First-principles data

| crystal | symmetry | case | method | remark | formation enthalpy [eV/atom] | lab value |
|---|---|---|---|---|---|---|
| In4As3N | P-43m | - | PET-MAD-S 1.6 (machine-learned potential) | - | -0.19 | - |
| Co2Al5 | C2/m | - | GGA-PBE | - | -0.29 | Co2Al5 (P63/mmc): formation enthalpy = -290 kJ/mol (experimental value quoted from de Boer et al.) |
| PtSnNbS6 | - | sheet | PET-MAD-S 1.6 (machine-learned potential) | - | -0.66 | - |
| ordered Sn0.5Ge0.5 | P63mc | - | DFT-LDA | doubtful: it includes the strain energy of another functional's geometry | 0.05 | - |
| Ga2AlBi3 | I-4m2 | - | GGA-PBEsol | - | 0.05 | - |
| tetragonal PbO | - | - | RPBE | doubtful: it includes the strain energy of another functional's geometry | -1.01 | formation enthalpy = -217.3 kJ/mol (litharge, 298 K) |
| SnGe2Si | I212121 | - | r2SCAN meta-GGA | - | 0.07 | - |
| ordered Mg0.8Zn0.2O | Immm | - | SevenNet-l3i5 (machine-learned potential) | - | -2.42 | - |